{"compound": "monoclinic Ag4Cd2Sn2SOTe6", "space_group": "Cm, monoclinic", "method": "r2SCAN", "density [g/cm³]": 5.951, "mean distance to the nearest neighbour [Å]": 2.507, "lattice constant a [Å]": 12.44, "lattice constant b [Å]": 8.862, "lattice constant c [Å]": 8.643, "β of the conventional cell [°]": 90.87}
{"compound": "trigonal KCrS2O8", "space_group": "P-3, trigonal", "method": "WC", "remark": "doubtful: it includes the strain energy of another functional's geometry", "energy of formation [eV/atom]": -1.70, "measured": "KCrS2O8 (phase not stated): formation enthalpy -562 kcal/mol, or -2.03 eV/atom (298 K)"}
{"compound": "perovskite potassium tantalate", "method": "r2SCAN", "volume [Å³/atom]": 12.8, "measured": "volume 12.69 Å³/atom (298 K, diffraction)"}
{"compound": "cubic Nb4Mn4Ni4Tl3Ga", "space_group": "P-43m, cubic", "method": "HISS", "remark": "not the ground state", "density of states within about 0.4 eV of the Fermi level [states/eV per atom]": 0.499, "spin polarisation near the Fermi level [%]": -59.96, "largest spin moment on one atom [μB]": 4.274}
{"compound": "rhombohedral HgBe4SSe4", "space_group": "R3m, rhombohedral", "method": "PET-OMat-S (machine-learned potential)", "energy of formation [eV/atom]": -0.63}
{"compound": "trigonal Ga3Se2S", "space_group": "P3m1, trigonal", "method": "PBE0-1/3", "theoretical smallest direct gap [eV]": 3.118}
{"compound": "Sr4GeSeBr2", "space_group": "P2/m", "method": "HSE06", "theoretical smallest direct gap [eV]": 0.487, "median energy of the optical transitions [eV]": 3.436}
{"compound": "triclinic C10H8Br2Cl2N2Pd", "space_group": "P-1, triclinic", "system": "P = 2 GPa", "method": "PBEsol+DMFT", "largest lasting moment of a d shell in the paramagnet [μB]": 0.024, "largest instantaneous moment of a d shell [μB]": 0.835}
{"compound": "Ta2AuNiCu2In2", "space_group": "P-4m2", "method": "r2SCAN+rVV10", "density of states within about 0.2 eV of the Fermi level [states/eV per atom]": 0.482}
{"compound": "cubic SrSiO3 (strontium metasilicate)", "space_group": "Pm-3m, cubic", "method": "PBEsol", "mean electron mass [m_e]": 0.33}
{"compound": "tetragonal ordered Ta0.5Nb0.5Rh3", "space_group": "P4/mmm, tetragonal", "method": "MS1", "density of states within about 0.2 eV of the Fermi level [states/eV per atom]": 0.404}
{"compound": "triclinic C16H4Cl4N4", "space_group": "P-1, triclinic", "system": "P = 0.5 GPa", "method": "HSE06+D3", "theoretical band gap [eV]": 2.33}